DFT results

In the lab, Si2 Sr1 (P4332) shows a volume of 23.04 Å³/atom (diffraction). Si2 Sr1 in P6$_3$mc was studied in DFT (r2SCAN), where its average volume per atom equals 24.3 Å³ per atom.
Measurements on Cu3AsS4 (Pmn21) find a volume of 18.46 Å³/atom (diffraction). Within DFT (r2SCAN), luzonite Cu$_3$AsS$_4$ is found to have an average volume per atom of 18.1 Å³ per atom.